Simulation summary

## BiTiZr (space group P4/nmm)
r2SCAN results
total magnetic moment per atom: 0.0 μB/atom

## Ir2VMg (space group P4/mmm)
r2SCAN results
total magnetic moment per atom: 0.2 μB/atom

## CsSrCo2Br8 (space group P-1)
r2SCAN+U+rVV10 results
total magnetic moment per atom: 0.0 μB/atom

## Mn2OF2 (space group C2/c)
r2SCAN+U results
total magnetic moment per atom: 0.0 μB/atom

## FeYBN (space group P4/nmm)
r2SCAN results
total magnetic moment per atom: 0.0 μB/atom

## Cu2AgBaF8 (space group I-4)
r2SCAN results
total magnetic moment per atom: 0.1 μB/atom

## Co5Ti (space group Cmmm)
r2SCAN results
total magnetic moment per atom: 1.1 μB/atom

## MnFe2Ge (space group P4/mmm)
r2SCAN results
total magnetic moment per atom: 1.9 μB/atom
observed: MnFe2Ge (hexagonal DO19, P63/mmc): saturation moment per atom 1.212 μB (5 K, vibrating sample magnetometry)

## HfYSi (space group P4/nmm)
r2SCAN results
total magnetic moment per atom: 0.0 μB/atom

## VGaI4 (space group P2/m)
r2SCAN+U+rVV10 results
total magnetic moment per atom: 0.0 μB/atom

## CrMgSF5 (space group P-1)
r2SCAN+U results
total magnetic moment per atom: 0.0 μB/atom

## AuV4GeN2 (space group P-6m2)
r2SCAN results
total magnetic moment per atom: 0.0 μB/atom

## Fe2Mg2Y5 (space group Cmce)
r2SCAN results
total magnetic moment per atom: 0.0 μB/atom

## Al2CoMn (space group P4/mmm)
r2SCAN results
total magnetic moment per atom: 0.5 μB/atom

## NpFr2Cl6 (space group P-3m1)
r2SCAN+rVV10 results
total magnetic moment per atom: 0.0 μB/atom

## Al2FeMn (space group Cmmm)
r2SCAN results
total magnetic moment per atom: 0.0 μB/atom
observed: Al2FeMn (alloy, Pm-3m): saturation moment per atom 0.4725 μB (5 K, vibrating sample magnetometry)

## MnCu2Cl4 (space group Cmmm)
r2SCAN+U results
total magnetic moment per atom: 0.0 μB/atom

## LaB12H12 (space group P31c)
r2SCAN results
total magnetic moment per atom: 0.0 μB/atom

## LaZrCu2 (space group P4/mmm)
r2SCAN results
total magnetic moment per atom: 0.2 μB/atom

## Fe2O4B (space group Pmc2_1)
r2SCAN+U results
total magnetic moment per atom: 0.0 μB/atom

## PdCuSr2O4 (space group P4/mmm)
r2SCAN+U results
total magnetic moment per atom: 0.0 μB/atom

## MnAg3Cl7 (space group Cm)
r2SCAN+U+rVV10 results
total magnetic moment per atom: 0.3 μB/atom

## PdSrBr5 (space group C2/c)
r2SCAN+rVV10 results
total magnetic moment per atom: 0.0 μB/atom

## Pu3NaCs4O12 (space group Im-3m)
r2SCAN results
total magnetic moment per atom: 0.1 μB/atom

## ZnBa3 (space group Pnma)
r2SCAN results
total magnetic moment per atom: 0.1 μB/atom

## Na3MoCl6 (space group P-31c)
r2SCAN+U+rVV10 results
total magnetic moment per atom: 0.3 μB/atom

## CuCaF5 (space group C2/c)
r2SCAN results
total magnetic moment per atom: 0.0 μB/atom

## Cu2NaO2 (space group Pnma)
r2SCAN results
total magnetic moment per atom: 0.0 μB/atom

## GaCo3 (space group Pmmn)
r2SCAN results
total magnetic moment per atom: 1.2 μB/atom

## VCdCsCl6 (space group C2)
r2SCAN+U+rVV10 results
total magnetic moment per atom: 0.0 μB/atom

## OsSr3K3O8 (space group R-3m)
r2SCAN results
total magnetic moment per atom: 0.1 μB/atom

## ZnCo3La6 (space group P2_1/m)
r2SCAN results
total magnetic moment per atom: 0.1 μB/atom